First-principles data

| formula | symmetry | case | theory | remark | result | expt. |
|---|---|---|---|---|---|---|
| zinc-blende AlAs | F-43m | - | LDA | - | longitudinal sound speed cl 5.86 km s⁻¹; transverse sound velocity vt 3.30 km s⁻¹; characteristic Debye temperature Θ 385 K | longitudinal speed of sound = 5.7 km/s (approximate, derived from GaAs/AlAs superlattice line frequencies with elastic model, along growth axis, Raman folded acoustic phonons), Debye temperature = 417 K (cubic, 300 K) |
| rock-salt SrO | Fm-3m | - | LAK | - | formation enthalpy -2.96 eV atom⁻¹ | formation enthalpy = -592 kJ/mol (298 K, Kubaschewski thermochemical tables) |
| Ni2TaAl | Fm-3m | - | r2SCAN | - | binding energy per atom relative to free atoms 5.69 eV atom⁻¹ | - |
| FeB-type ThSi | - | - | r²SCAN+rVV10 | - | atomic volume 24.2 Å³ per atom | volume = 24.08 Å³/atom (diffraction) |
| HgYCsSe3 | Cmcm | - | r2SCAN | - | theoretical electronic band gap 1.86 eV | band gap = 2.54 eV (orthorhombic, single crystal, (001) face, measured on (001) crystal face) |
| V2Ba2Te2O11 | P21/m | - | vdW-DF-cx | - | lattice parameter along the a axis 7.441 Å; lattice parameter b 7.655 Å; c-axis length 9.529 Å; unit-cell angle β 93.60 ° | - |
| LaOBr | P4/nmm | - | BEEF-vdW | - | formation enthalpy -3.04 eV atom⁻¹ | - |
| cubic V3Si | - | - | PBE0 | from a calculation that gave no moduli | elastic stiffness constant C11 168 GPa; elastic stiffness constant C12 221 GPa; elastic stiffness constant C13 221 GPa; elastic stiffness constant C33 168 GPa; elastic stiffness constant C44 46.2 GPa; elastic stiffness constant C66 46.2 GPa | C11 = 233.6 GPa (A15, single crystal, 77 K), C12 = 151 GPa (A15, single crystal, 77 K), C44 = 81 GPa (300 K) |
| 9R-RuBaO3 | - | - | vdW-DF2 | - | formation enthalpy -2.13 eV atom⁻¹ | - |
| karrooite (MgTi2O5) | Cmcm | - | BEEF-vdW | - | formation enthalpy -3.02 eV atom⁻¹ | formation enthalpy = -2509 kJ/mol, or -3.251 eV/atom (298 K, NIST-JANAF thermochemical tables) |
| 2H-WSe2 | - | - | PBE0 | without LO-TO splitting | highest-frequency Γ mode without LO–TO splitting 321 1/cm | highest zone-centre phonon = 310 cm⁻¹ (resonant Raman scattering) |
| cubic Y2O3 | Ia-3 | on the r2SCAN structure | r²SCANh | - | theoretical electronic band gap 5.46 eV | band gap = 5.6 eV (approximate) |
| Cd4As2I3 | Pa-3 | - | HSE06, corrected for spin-orbit coupling | - | theoretical minimum direct band gap 2.02 eV | - |
| willemite (Zn2SiO4) | - | - | BLYP | - | atomic volume 13.2 Å³ per atom | volume = 12.42 Å³/atom (diffraction) |
| FeSb2O4 | P42/mbc | - | r²SCANh | - | formation enthalpy -1.45 eV atom⁻¹ | - |
| KYTe2O6 | Pnma | - | r²SCAN+D4 | - | lattice parameter along the a axis 13.512 Å; lattice parameter b 6.011 Å; c-axis length 8.446 Å | a = 13.563, b = 5.991, c = 8.56 Å (298 K, diffraction, on the paper's own axes) |
| Y3Ga5O12 | Ia-3d | - | PBEsol | of the electrons alone, at long wavelengths | refractive index 2.05; birefringence Δn 0.000 | refractive index = 1.93 (single crystal, at 633 nm) |
| YbNaP2S6 | P-1 | - | r²SCAN+rVV10 | - | local spin moment on Yb 0.69 μ_B | - |
| half-Heusler SnCoTi | - | - | HSEsol | - | net magnetic moment μ 0.15 μ_B/atom | saturation moment per atom = 0.119 μB (C1_b half-Heusler) |
| AlI3 | P21/c | - | MS2 | - | lattice parameter along the a axis 9.952 Å; lattice parameter b 6.433 Å; c-axis length 12.319 Å; unit-cell angle β 107.98 ° | - |
| scheelite-type NaIO4 | I41/a | - | PBE0 | - | formation enthalpy -0.55 eV atom⁻¹ | formation enthalpy = -429.28 kJ/mol (298 K) |
| orpiment (As2S3) | P21/c | on the r2SCAN+rVV10 structure | B3LYP | it relaxed far from the starting structure | theoretical minimum direct band gap 3.37 eV | As2S3 (phase not stated): smallest direct gap = 2.9 eV (single crystal, optical absorption and reflectivity) |
| LaCoGe3 | I4mm | - | MS2 | - | atomic volume 18.1 Å³ per atom | volume = 18.67 Å³/atom (diffraction) |
| Re2C | P63/mmc | - | vdW-DF-cx | - | elastic stiffness constant C33 980 GPa; elastic stiffness constant C44 266 GPa; elastic stiffness constant C66 259 GPa | - |